First-principles data

MACE-MPA-0 (machine-learned potential) predicts that hexagonal GdH3O3 (-0.5% equibiaxial strain in (0001)) has a V/N of 9.1 Å³/atom. Measurements on unstrained GdH3O3 (P63/m) find a volume of 9.00 Å³/atom (diffraction).
PET-MAD-S 1.6 (machine-learned potential) gives BaAg2As2 (barium silver arsenide) (space group I4/mmm, #139) a V/N of 23.5 Å³/atom. In the lab, it shows a volume of 23.02 Å³/atom (295 K, diffraction).
PET-MAD-S 1.6 (machine-learned potential) gives Li2Zn3Te4 (lithium zinc telluride) (space group P-43m, #215) (-0.8% equibiaxial strain in (111)) a V/N of 26.3 Å³/atom.
optB88-vdW gives AgInAsCl (space group I212121) a V/N of 28.6 Å³/atom.
TPSS predicts that ordered Cd0.75Zn0.25 (space group Pm-3m, #221) has a V/N of 19.8 Å³/atom.
PBE+D3(BJ) gives rock salt potassium fluoride a V/N of 19.3 Å³/atom. In experiments on KF (Fm-3m), the volume is 19.11 Å³/atom (diffraction).
PBEsol gives RuNb3CN2 (space group I4mm, #107) a V/N of 11.6 Å³/atom.
PET-OMAD-S (machine-learned potential) predicts that ZrTa2MoSi8 (zirconium tantalum molybdenum silicide) (space group C222, #21) has a V/N of 14.5 Å³/atom.
PW91 gives ordered Ba0.5Sr0.5TiO3 (space group P4/mmm, #123) a V/N of 12.6 Å³/atom.
revPBE gives In4AlN5 (space group I4/mmm) a V/N of 12.6 Å³/atom.
SevenNet-0 (machine-learned potential) gives PdSi (space group P213) a V/N of 14.4 Å³/atom. In the lab, PdSi (Pnma) shows a volume of 14.65 Å³/atom (diffraction).
MACE-MPA-0+D3(BJ) (machine-learned potential) gives Mo2S3Te (space group P-3m1) (P3m1 order with 5% unlike pairs) a V/N of 19.0 Å³/atom.
PET-OMat-S (machine-learned potential) gives the Ag-In compound AgIn (space group R-3m, #166) a V/N of 21.4 Å³/atom.
MACE-MPA-0 (machine-learned potential) predicts that CsCrCl3 (space group C2/m) (remark: not the ground state) has a V/N of 30.1 Å³/atom. Experiment gives CsCrCl3 (P63mc) a volume of 28.38 Å³/atom (diffraction).
MACE-MPA-0 (machine-learned potential) predicts that Sr2SnZrO6 (strontium tin zirconium oxide) (space group P4/mmm, #123) has a V/N of 14.3 Å³/atom.
r2SCAN gives lithium metal (Li) (space group Im-3m, #229) a V/N of 21.1 Å³/atom. In the lab, Li (Im-3m) shows a volume of 21.61 Å³/atom (293 K, diffraction).
r2SCAN gives NbSi2C3 (space group I-4m2) (-3% uniaxial strain along [001]) a V/N of 11.6 Å³/atom.
PBEsol gives ordered MgS0.25Se0.75 (space group Pm, #6) (-3.6% uniaxial deformation along [001]) a V/N of 24.9 Å³/atom.
LDA predicts that the Ca-In compound CaIn2 (space group P63/mmc, #194) has a V/N of 25.1 Å³/atom.
PBEsol predicts that MgCaOS (space group R3m, #160) (at 5 gigapascals) has a V/N of 14.7 Å³/atom.
SevenNet-0 (machine-learned potential) gives ordered Hg0.5Zn0.5S0.5Te0.5 (space group P3m1, #156) (at 4.5 gigapascals) a V/N of 25.6 Å³/atom.
PET-OMat-S (machine-learned potential) gives ordered GeS0.5Se0.5 (space group R-3m, #166) a V/N of 21.4 Å³/atom.
MACE-MPA-0 (machine-learned potential) predicts that the Hf-Nb-Ni compound HfNbNi6 (space group P-6m2, #187) has a V/N of 12.7 Å³/atom.
PBE gives ordered Zr0.25Ti0.75O2 (space group C222, #21) (+1% uniaxial deformation along [001]) a V/N of 12.4 Å³/atom.
PBEsol gives δ′-dititanium nitride (space group I41/amd, #141) (-1.5% equibiaxial strain in (001)) a V/N of 12.1 Å³/atom. Measurements on unstrained Ti2N (I41/amd) find a volume of 12.58 Å³/atom (diffraction).
PBE predicts that Ti2SiN (space group R-3m, #166) has a V/N of 12.6 Å³/atom.
vdW-DF-C09 predicts that the Zn-Ni-Bi compound ZnNiBi2 (space group P-3m1, #164) has a V/N of 21.5 Å³/atom.
PET-OMAD-S (machine-learned potential) predicts that Ag6STeI2 (space group C2, #5) has a V/N of 24.8 Å³/atom.
Vashishta (force field) predicts that 15R-silicon carbide has a V/N of 10.3 Å³/atom. As measured, SiC (P3m1) has a volume of 10.33 Å³/atom (diffraction).
SevenNet-0 (machine-learned potential) predicts that Hf3Co3GeSi2 (space group P-62m) has a V/N of 14.8 Å³/atom.
PBEsol gives TaMnH (space group Amm2) a V/N of 10.2 Å³/atom.
SevenNet-0 (machine-learned potential) gives HfZrSnO6 (space group P3m1) a V/N of 11.3 Å³/atom.